When CuS [Pmmn] is calculated with PBE+D3(BJ), the E_f is 0.0 eV per atom. Measurements on CuS (covellite, P63/mmc) find a formation enthalpy of -53.1 kJ/mol (298.15 K).

When a sheet of MoSeTe is calculated with DFT (PBE), the computed direct band gap is 1.365 eV.

We ran DFT (PBE) on Fe₃Ni₈Si₅ [Pm3̄m] and found that its computed k-mesh bandgap (can be wider than the actual bandgap, values under 0.1 eV given as 0) is 0.00 eV.

We ran PBE0@PBE on MgSnO₂ [P4mm] (keeping the CdSnO₂ lattice) and found that its computed E_gap is 3.0 eV.

We ran DFT (PBEsol) on VNbO₄ [Cmmm] (-1% isotropic strain within the (010) plane) and found that its DOS near E_F (about ±0.2 eV) is 0.550 states/eV per atom, its spin polarisation near the Fermi level is 81.38 %, its maximum spin magnetic moment on a single atom is 1.446 μ_B, its E(ε) − E(0) is 4.050 meV/atom and its average of the two in-plane principal stresses (tension taken as positive) is -5.810 GPa.

We ran r²SCAN+rVV10 on AgWP₂Se₆ [C2] and found that its volume per atom is 24 Å3/atom.

We ran PET-MAD-S 1.6 (machine-learned potential) on ScGaB2N4 [Amm2] (+1% uniaxial strain along [010]) and found that its volume per atom is 9 Å3/atom.

We ran DFT (PBEsol) on SbGa₃O₆ [R3] and found that its mass density is 6.534 g/cm^3, its avg. NN distance r_NN is 1.978 angstrom, its lattice parameter a is 5.237 angstrom, its unit-cell parameter c is 13.70 angstrom and its mean bond length between the Ga site and its 6 nearest neighbours is 2.024 angstrom.

We ran DFT (PBEsol) on RhIrO₄ [Cmmm] (P = 8 GPa) and found that its lowest optical-branch frequency at the BZ center (negative for an imaginary mode) is 138.4 cm⁻¹.

When IrCo₂Ni [P3m1] is calculated with PET-OMat-S (machine-learned potential), the elastic modulus C44 is 83.01 GPa, the polycrystalline Poisson's ratio ν (Hill average) is 0.288, the polycrystalline longitudinal sound velocity is 5.228 km s⁻¹, the transverse sound velocity v_t of the polycrystalline aggregate is 2.854 km s⁻¹ and the Θ_D (elastic) is 413.2 K.

When ZrTi₂PdSi₄ [Pmmm] is calculated with DFT (PBEsol), the DOS near E_F (about ±0.2 eV) is 0.635 states/eV per atom.

We ran DFT-LDA on InGaSe₂ [R3m] (+2% isotropic strain within the (0001) plane) and found that its E(ε) − E(0) is 5.997 meV/atom and its average of the two in-plane principal stresses (tension taken as positive) is 1.797 GPa.

When cubic perovskite SrTiO₃ is calculated with PBE+rVV10L, the E − E(P4mm) is 0.55 meV/atom.

We ran DFT (r2SCAN) on WO₃ [Pm3̄m] (+1.6% isotropic strain within the (001) plane) and found that its volume per atom is 14 Å3/atom. When unstrained WO3 (P21/c) is measured, the volume is 13.24 Å³/atom (diffraction).

We ran DFT (PBEsol) on CdZnSSe [Pmc2₁] (uniaxially strained by +1.2% along [010]) and found that its volume per atom is 24 Å3/atom.

We ran DFT (PBEsol) on NaO [Immm] and found that its m_e* is 0.76 mₑ.